Simulation summary

When Ce$_{2}$ScLuO$_{6}$ in P3m1 is calculated with SevenNet-l3i5 (machine-learned potential) (remark: without LO-TO splitting), the top zone-centre optical mode is 488 cm^-1.
When LiCaP in P-62m is calculated with AM05 (remark: without LO-TO splitting), the top zone-centre optical mode is 397 cm^-1.
We ran GGA-PBE on Mg$_{3}$SSe$_{2}$ in P3m1 (-0.5% uniaxial strain along [11-20]) (remark: without LO-TO splitting) and found that its top zone-centre optical mode is 350 cm^-1.
We ran GGA-PBEsol on LiAgGa$_{2}$S$_{4}$ in I-42m (remark: without LO-TO splitting) and found that its top zone-centre optical mode is 409 cm^-1.
We ran PBE+D3(BJ) on t-selenium (+2% biaxial strain in the (0001) plane) (remark: without LO-TO splitting) and found that its top zone-centre optical mode is 207 cm^-1. Experimentally, unstrained Se (trigonal, P3121) has a highest zone-centre phonon of 233 cm⁻¹ (vibrational spectroscopy).
When Ta2Nb4S15 in Cm is calculated with SevenNet-l3i5 (machine-learned potential) (remark: without LO-TO splitting), the top zone-centre optical mode is 477 cm^-1.
When ordered Na$_{0.5}$Li$_{0.5}$NbS$_{3}$ in R32 is calculated with SevenNet-0 (machine-learned potential) (remark: without LO-TO splitting), the top zone-centre optical mode is 390 cm^-1.
When SnGeO4 in Cmmm (at 7.5 GPa) is calculated with GGA-PBE (remark: without LO-TO splitting), the top zone-centre optical mode is 802 cm^-1.
When CsCl-type cesium bromide in Pm-3m (on the lattice of CsCl) is calculated with GGA-PBE (remark: without LO-TO splitting), the top zone-centre optical mode is 81 cm^-1. Measurements on unstrained CsBr (Pm-3m) find a highest zone-centre phonon of 76.39 cm⁻¹ (measured phonon dispersion).
We ran PET-OMat-S (machine-learned potential) on VMoNbO$_{6}$ in Cm (remark: without LO-TO splitting) and found that its top zone-centre optical mode is 705 cm^-1.
When Al$_{2}$AsBi in P3m1 is calculated with PBEsol+D3 (remark: without LO-TO splitting), the top zone-centre optical mode is 358 cm^-1.
We ran GGA-PBE on B2 ruthenium aluminide (remark: without LO-TO splitting) and found that its top zone-centre optical mode is 309 cm^-1.